Calculated properties

| Formula | Space group | Theory | Remark | Result | lab value |
|---|---|---|---|---|---|
| Rb2VBr4Cl2 | I4/mmm | r²SCAN+rVV10 | - | largest site-resolved magnetic moment 0.94 Bohr magnetons; magnetisation μ0M 0.00 T; energy gain of the FM state over the most stable alternative spin configuration -1 meV per magnetic atom | - |
| URuSi | Pnma | DFT (r2SCAN) | - | largest site-resolved magnetic moment 2.03 Bohr magnetons; magnetisation μ0M 0.00 T; magnitude of the spin polarisation P at the Fermi energy 0.0 %; energy gain of the FM state over the most stable alternative spin configuration -7 meV per magnetic atom | - |
| Cs3CoCl5 | I4/mcm | r²SCAN+U | the magnetic order is undecided | largest site-resolved magnetic moment 2.58 Bohr magnetons; magnetisation μ0M 0.11 T; energy gain of the FM state over the most stable alternative spin configuration 0.0 meV per magnetic atom | ordered moment = 3.2 μB (tetragonal, for Co, neutron diffraction) |
| LiV2F6 | P42nm | PBE+U | - | largest site-resolved magnetic moment 2.20 Bohr magnetons; magnetisation μ0M 0.55 T; energy gain of the FM state over the most stable alternative spin configuration 4 meV per magnetic atom | - |
| Y7Mg3H8 | P4/mmm | DFT (r2SCAN) | - | largest site-resolved magnetic moment 0.09 Bohr magnetons; magnetisation μ0M 0.02 T; magnitude of the spin polarisation P at the Fermi energy 7 %; energy gain of the FM state over the most stable alternative spin configuration 6 meV per magnetic atom | - |
| MnReF6 | R-3 | r²SCAN+U | - | largest site-resolved magnetic moment 4.25 Bohr magnetons; magnetisation μ0M 0.21 T | - |
| Sc3Zr2TiSi4 | P-4n2 | DFT-PBE | - | largest site-resolved magnetic moment 0.65 Bohr magnetons; magnetisation μ0M 0.00 T; magnitude of the spin polarisation P at the Fermi energy 0.0 %; energy gain of the FM state over the most stable alternative spin configuration -7 meV per magnetic atom | - |
| VReCl6 | P-31m | r²SCAN+U+rVV10 | - | largest site-resolved magnetic moment 2.23 Bohr magnetons; magnetisation μ0M 0.00 T; energy gain of the FM state over the most stable alternative spin configuration -147 meV per magnetic atom | - |
| KFeSb2 | Pmma | r²SCAN+rVV10 | - | largest site-resolved magnetic moment 3.10 Bohr magnetons; magnetisation μ0M 0.00 T; magnitude of the spin polarisation P at the Fermi energy 0.0 %; energy gain of the FM state over the most stable alternative spin configuration -221 meV per magnetic atom | - |
| Rb2AgF4 | I4/mmm | DFT (r2SCAN) | - | largest site-resolved magnetic moment 0.56 Bohr magnetons; magnetisation μ0M 0.09 T; energy gain of the FM state over the most stable alternative spin configuration 0.0 meV per magnetic atom | - |
| La2MgMoO6 | P-1 | r²SCAN+U | - | largest site-resolved magnetic moment 1.07 Bohr magnetons; magnetisation μ0M 0.00 T; energy gain of the FM state over the most stable alternative spin configuration -6 meV per magnetic atom | - |
| Ba5Ni5F29 | P1 | r²SCAN+U | the magnetic order is undecided | largest site-resolved magnetic moment 0.86 Bohr magnetons; magnetisation μ0M 0.02 T; energy gain of the FM state over the most stable alternative spin configuration 0.0 meV per magnetic atom | - |
| Ni2TeO6 | P312 | DFT (r2SCAN) | - | largest site-resolved magnetic moment 1.64 Bohr magnetons; magnetisation μ0M 0.00 T; energy gain of the FM state over the most stable alternative spin configuration -10 meV per magnetic atom | - |
| HfV2 | I4_1/amd | DFT (r2SCAN) | - | largest site-resolved magnetic moment 1.08 Bohr magnetons; magnetisation μ0M 0.00 T; magnitude of the spin polarisation P at the Fermi energy 0.0 %; energy gain of the FM state over the most stable alternative spin configuration -21 meV per magnetic atom | - |
| CeNi5Sn3 | Cmcm | DFT (r2SCAN) | - | largest site-resolved magnetic moment 0.95 Bohr magnetons; magnetisation μ0M 0.00 T; magnitude of the spin polarisation P at the Fermi energy 0.0 %; energy gain of the FM state over the most stable alternative spin configuration -31 meV per magnetic atom | - |
| FeVO4 | Imma | r²SCAN+U | - | largest site-resolved magnetic moment 3.99 Bohr magnetons; magnetisation μ0M 0.00 T; energy gain of the FM state over the most stable alternative spin configuration -17.7 meV per magnetic atom | FeVO4 (P-1): ordered moment = 4.51 μB (for Fe, the largest of three sites, along the ellipse's major axis, at 2 K, by neutron diffraction) |